lithium oxide [Pnma, no. 62], -3% biaxial strain in the (100) plane / AM05 (remark: doubtful) / hole mass (harmonic mean over directions) 1.447 m_e
silver copper sulfide [Cmcm, no. 63], -1% biaxial strain in the (001) plane / r2SCAN / theoretical band gap 0.39 eV [experimental value: unstrained AgCuS (room-temperature orthorhombic (beta), Cmc21): band gap 0.9 eV (optical diffuse reflectance)]